First-principles data

| compound | symmetry | system | method | bulk modulus [GPa] | expt. |
|---|---|---|---|---|---|
| CdSbO$_2$F | P4/nmm | - | r²SCAN | 55 | - |
| beryllium aluminate | Fd$\bar{3}$m | - | r²SCAN | 226 | BeAl2O4 (Pnma): bulk modulus = 242 GPa (high-pressure X-ray diffraction) |
| Gd$_2$Pd$_2$In | P4/mbm | - | r²SCAN | 89 | - |
| CaTiSiO5 | Cmme | - | r²SCAN | 107 | CaTiSiO5 (titanite A2/a, C2/c): bulk modulus = 131.4 GPa (isothermal, high-pressure A2/a phase, fit to data above 3.6 GPa, K' fixed at 4, high-pressure X-ray diffraction) |
| bismuth ferrite | Pbam | - | r2SCAN+U | 98 | BiFeO3 (R3c): bulk modulus = 100 GPa (powder, synchrotron XRD in a diamond anvil cell at room temperature) |
| TlAlTi$_2$O$_6$ | C2/m | - | r2SCAN+rVV10 | 78 | - |
| CaLu4Au5 | Cmcm | - | r²SCAN | 86 | - |
| zinc cyanamide | Fdd2 | - | r2SCAN+rVV10 | 73 | - |
| Ti$_4$Co$_2$AgIn$_4$ | P2/m | - | r²SCAN | 106 | - |
| NiCu$_2$Zn | P4/mmm | - | r²SCAN | 167 | - |
| half-Heusler LiCdP | F-43m | - | r2SCAN+rVV10 | 61 | - |
| Li$_2$CuSi | F$\bar{4}$3m | - | GGA-PBE | 69 | - |
| Zr$_2$ZnGa$_7$ | Pmmm | - | GGA-PBE | 86 | - |
| PbCd$_2$O$_4$ | Pbam | - | r2SCAN+rVV10 | 142 | - |
| Ti$_2$OsIr | P4/mmm | - | r²SCAN | 253 | - |
| BiP$_6$F$_3$ | P$\bar{1}$ | - | r2SCAN+rVV10 | 37 | - |
| Mg$_2$Ag$_5$Ga$_3$ | R$\bar{3}$m | - | GGA-PBE | 62 | - |
| Ti$_2$VC$_3$ | P$\bar{3}$m1 | - | r²SCAN | 283 | - |
| NaNi$_4$Sb$_2$ | R$\bar{3}$m | - | r²SCAN | 62 | - |
| MnPtSi | Pnma | no spin | r²SCAN | 242 | - |
| antiperovskite Mn$_3$GaC | Pm$\bar{3}$m | no spin | r²SCAN | 259 | - |
| cubic VFeSb | - | no spin | r2SCAN+rVV10 | 180 | - |
| W$_2$CrReB$_4$ | Pmm2 | - | r²SCAN | 328 | - |
| Ti$_2$CuAl$_5$ | P4/mmm | - | r²SCAN | 122 | - |
| LaO$_2$H | I4/mcm | - | r2SCAN+rVV10 | 155 | - |
| silicon | P4$_1$2$_1$2 | no spin | r²SCAN | 93 | Si (diamond cubic, Fd-3m): bulk modulus = 97.6 GPa (single crystal, 300 K, picosecond acoustics phonon imaging in DAC) |
| Fe2CeB2C | No. 139 | - | r²SCAN | 143 | - |
| Na2CdSi | P63/mmc | - | r²SCAN | 33 | - |
| ScCoSi2 | Cmcm | - | r²SCAN | 153 | - |
| LaPtAu | Pnma | - | r2SCAN+rVV10 | 111 | - |
| GdBeSi | I4$_1$md | - | r²SCAN | 93 | - |
| SrLuCuS$_3$ | Cmcm | - | r2SCAN+rVV10 | 67 | - |